First-principles data

When TaNbCo6 [P4/mmm] is calculated with PBEsol, the near-Fermi-level density of states (DOS, window half-width ≈ 0.4 eV) is 1.061 states/eV per atom.
We ran revPBE on a (111)-oriented K2MoCl6 surface [Fm-3m] (11.2 Å thick) and found that its near-Fermi-level density of states (DOS, window half-width ≈ 0.2 eV) is 0.625 states/eV per atom, its spin polarization near the Fermi level is 100 % and its largest local magnetic moment (spin contribution) is 1.683 μB.
When LiCl (Fm-3m) is measured, the band gap is 9.4 eV. We ran PBEsol+D3(BJ) on rock-salt LiCl [Fm-3m] and found that its calculated largest eigenvalue gap in the neighborhood of the Fermi level is 6.316 eV and its calculated electronic gap between occupied and empty levels is 6.316 eV.
We ran r2SCAN on a (100)-oriented In3Al2As2Sb3 surface [Imm2] (6.7 Å thick) (remark: doubtful: it includes the strain energy of another functional's geometry) and found that its surface formation energy is 0.59 J m-2.
When WSTe [R3m] is calculated with PBE+D3(BJ), the formation energy is -0.45 eV/atom.
When a substitutional Zn impurity at the Al site (6-fold site) in Co2GaAl2 [P3m1] (1/12 substitution) is calculated with LDA (remark: doubtful: it includes the strain energy of another functional's geometry), the substitution energy is 0.99 eV.
When a substitutional C impurity at the N site (next to 3 Mo and 3 W) in WMo3N4 [P-3m1] (1/16 substitution) is calculated with PBEsol, the near-Fermi-level density of states (DOS, window half-width ≈ 0.4 eV) is 0.377 states/eV per atom.
We ran PBEsol on a substitutional O impurity at the N site (site 1 of 2) in beta-Si3N4 [P6_3/m] (6.25% O substitution) (remark: doubtful) and found that its total spin moment ms of the cell is 0.098 μB and its largest local magnetic moment (spin contribution) is 0.009 μB.
We ran PBEsol on a (110)-oriented TiNbRu2 surface [Fm-3m] (4.4 Å thick) and found that its surface formation energy is 2.35 J m-2.
In the lab, Ag (Fm-3m) shows a work function of 4.3 eV (bulk). When a (0001)-oriented 4H hexagonal Ag surface (11.7 Å thick) is calculated with PBEsol, the work function φ is 4.56 eV.
When a neutral Ca vacancy in Ca2SnGe2 [P4/mbm] (30-atom cell, from the pure elements) is calculated with SevenNet-l3i5 (machine-learned potential), the formation energy E_f is 2.23 eV.
We ran r2SCAN on HfTiO4 [I4_1/a] and found that its volume is 10.5 Å³ per atom.
When a neutral Sc antisite on the Mg site in MgScB4 [Pmmm] (supercell of 24 atoms) is calculated with PBEsol, the average outward displacement of the defect's nearest neighbors is -0.018 Å and the maximum host-atom displacement is 0.031 Å.
We ran LDA on a neutral H interstitial in BN [Fmm2] (24-atom cell, N-rich) (remark: doubtful: it includes the strain energy of another functional's geometry) and found that its formation energy E_f is 2.69 eV.
We ran PBE on Si2Se3S [C2] and found that its directional harmonic mean hole mass ⟨1/mh*⟩⁻¹ is 1.061 m_0, its shear modulus (VRH average) is 15.35 GPa, its polycrystalline Young's modulus (Hill) is 36.86 GPa, its largest normal-mode wavenumber at the simulation cell's Brillouin-zone center is 484.0 cm-1, its formation energy referenced to the I-42d phases of SiS2 and SiSe2 is 4.681 meV per atom and its Voigt-Reuss-Hill Poisson ratio ν_VRH is 0.201.
We ran PBEsol on a (110)-oriented L10 NiFe surface (7.1 Å thick) (remark: doubtful: the k-mesh, or the interpolation on it, may be too coarse) and found that its near-Fermi-level density of states (DOS, window half-width ≈ 0.2 eV) is 1.098 states/eV per atom and its spin polarization near the Fermi level is -70.07 %.
We ran PBEsol on a free-standing 2D crystal of Sb2S3 and found that its a-axis length is 3.770 Å, its lattice parameter b is 13.88 Å, its nearest-neighbor distance averaged over all atoms is 2.490 Å, its vertical height h between the lowest and highest atoms is 6.580 Å and its nearest-neighbor distance averaged over S atoms is 2.495 Å.
When a (11-20)-oriented InAl2P2As surface [P3m1] (8.0 Å thick) is calculated with HSE06@PBE, the valence band maximum below the vacuum level is 5.77 eV.
When a neutral Al antisite on the Zn site in Zn2Ga3AlO8 [R-3m] (28-atom supercell, referenced to the pure elements) is calculated with PBEsol+D3(BJ) (remark: doubtful: it includes the strain energy of another functional's geometry), the formation energy E_f is -0.91 eV.
When SrMg [Cmmm] is calculated with PBE (remark: doubtful: the cell and its end members may not have kept one structure), the alloy formation energy referenced to the P63/mmc phases of strontium and magnesium is -55.27 meV per atom.
We ran r2SCAN on a neutral Ti vacancy defect (site 1 of 2) in HfTi2NbSi8 [Pm] (supercell of 24 atoms) and found that its average outward displacement of the defect's nearest neighbors is -0.081 Å and its maximum host-atom displacement is 0.130 Å.
We ran LDA on NbW3S5Te3 [Cm] (remark: doubtful: it includes the strain energy of another functional's geometry) and found that its formation energy is -0.73 eV/atom.
We ran PBE on HfZr3O8 [P1] (remark: doubtful) and found that its formation energy is -3.46 eV/atom.
When a (100)-oriented Ru3Ga surface [I4/mmm] (7.4 Å thick) is calculated with r2SCAN, the near-Fermi-level density of states (DOS, window half-width ≈ 0.2 eV) is 1.355 states/eV per atom.
When a (110)-oriented FeCo3B2 surface [Fmm2] (7.3 Å thick) is calculated with PBE, the work function φ is 4.57 eV.
We ran LDA on a (110)-oriented GeSiO4 surface [C222_1] (10.2 Å thick) and found that its valence band maximum below the vacuum level is 8.73 eV.
In the lab, undoped AlF3 (R-3c) shows a band gap of 11.0 eV (approximate value). When the neutral Li interstitial in ReO3-type AlF3 (supercell of 32 atoms) is calculated with PBEsol, the calculated largest eigenvalue gap in the neighborhood of the Fermi level is 7.363 eV and the calculated electronic gap between occupied and empty levels is 0.000 eV.
We ran PBE on a substitutional Zn impurity at the Cu site in chalcopyrite CuAlS2 (1/8 substitution) and found that its substitution energy is 1.26 eV.
Experimentally, NiS (phase not stated) has a density of 5.3 g/cm³. When NiS [P4_2/mmc] is calculated with PBEsol, the a-axis length is 3.275 Å, the unit-cell parameter c is 5.694 Å, the crystal density is 4.934 g cm⁻³, the nearest-neighbor distance averaged over all atoms is 2.170 Å and the minimum nearest-neighbour distance is 2.170 Å.
We ran PBE+D3(BJ) on a free-standing 2D crystal of SnPtS4 [C2/m] (3 monolayers) and found that its nearest-neighbor distance averaged over all atoms is 2.429 Å, its vertical height h between the lowest and highest atoms is 13.68 Å and its average interlayer spacing is 5.430 Å.
When a neutral Se antisite on the Ge site in rhombohedral GeSe [R3m] (supercell of 32 atoms) is calculated with rev-vdW-DF2, the average outward displacement of the defect's nearest neighbors is 0.211 Å and the maximum host-atom displacement is 0.211 Å.
We ran PBEsol on a substitutional Bi impurity at the Ru site (site 2 of 2) in PbRu3O8 [C2/m] (1/6 substitution) (remark: doubtful) and found that its substitution energy is 1.74 eV.